Within DFT (r2SCAN), PbNb2GaSb2 in P-4m2 is found to have a calculated band gap of 0.0 eV.

Within hybrid DFT (HSE06), intermetallic Ti₂Cu₃Ga in P4/mmm, #123 (cell parameters taken from Ti₂Ru₃Ga) is found to have a net magnetic moment of 0.3 μB/atom.

Within hybrid DFT (HSE06), TiRu3 in Pm-3m is found to have a density of states within about 0.2 eV of the Fermi level of 0.761 states/eV per atom and a mean Fermi velocity of 6.875 10⁵ m/s.

intermetallic NbAgIn₂ in P4/mmm, #123 was studied in DFT-PBEsol, where its elastic Debye temperature equals 301.1 K.

Within PET-OMAD-S (machine-learned potential), Cu4SnGeS6 in Cm is found to have a shear modulus (Hill average) of 26.54 GPa, a Young's modulus (Hill average) of 71.49 GPa, a highest zone-centre vibration of the computed cell of 364.9 cm⁻¹, an energy of mixing from Cu2GeS3 and Cu2SnS3 in the Imm2 structure of 2.933 meV/atom, a Poisson's ratio (Hill average) of 0.347 and a longitudinal speed of sound in a polycrystal of 4.899 km/s.

the magnesium molybdenum oxide Mg₂MoO₅ in Cmcm, #63 was studied in DFT-PBEsol, where its lowest optical phonon at the zone centre (negative if imaginary) equals -146.9 cm⁻¹, its mean electronic relative permittivity equals 4.762 and its long-wavelength refractive index (mean over directions) equals 2.182.

Within DFT (LDA), Cs₂PoBrCl₅ in I4mm, #107 (remark: doubtful: it includes the strain energy of another functional's geometry) is found to have an energy of mixing from Cs2PoBr6 and Cs2PoCl6 in the Fm-3m structure of 3.639 meV/atom.

Within GW (G₀W₀@PBEsol), SrK2O2 in C2/m is found to have a calculated band gap of 1.2 eV.

LaCoGa5 in P4/mmm was studied in DFT-PBEsol, where its density equals 7.189 g/cm³, its mean distance to the nearest neighbour equals 2.634 Å, its lattice constant a equals 4.268 Å, its lattice constant c equals 6.930 Å and its mean distance from the Ga site to its first shell of neighbours equals 2.773 Å.

intermetallic MgAuGa in F4̄3m, #216 was studied in DFT (r2SCAN), where its volume equals 20 Å³/atom. In experiments on MgAuGa (P-62m), the volume is 17.62 Å³/atom (296 K, diffraction).

Within DFT-PBEsol, the cesium gold scandium hydride Cs₂AuScH₆ in Cm, #8 is found to have a static dielectric constant of 8.

ZrVSi2O7 in C2 was studied in DFT (r2SCAN), where its lattice constant a equals 6.545 Å, its lattice constant b equals 8.500 Å, its lattice constant c equals 4.726 Å, its density equals 4.008 g/cm³, its mean distance to the nearest neighbour equals 1.709 Å and its β of the conventional cell equals 102.0 °.

Cd₂YSbO₆ in R3, #146 was studied in DFT-PBEsol, where its elastic constant C13 equals 108.0 GPa, its elastic constant C33 equals 184.9 GPa, its elastic constant C44 equals 70.38 GPa, its Poisson's ratio (Hill average) equals 0.315, its longitudinal speed of sound in a polycrystal equals 5.987 km/s and its transverse speed of sound in a polycrystal equals 3.109 km/s.

the gold palladium antimonide AuPdSb in F4̄3m, #216 was studied in hybrid DFT (HSE06), where its volume equals 21 Å³/atom.

Cd₄HgS₃Te₂ in R3m, #160 (+2.25% shear deformation between [112̄0] and [11̄00]) was studied in hybrid DFT (HSE06), where its calculated band gap equals 0.3 eV.

Pb₃MgSe₂Te₂ in R3m, #160 (+1% isotropic strain within the (101̄0) plane) was studied in DFT (r2SCAN) (remark: without LO-TO splitting), where its highest zone-center phonon frequency equals 211 cm-1.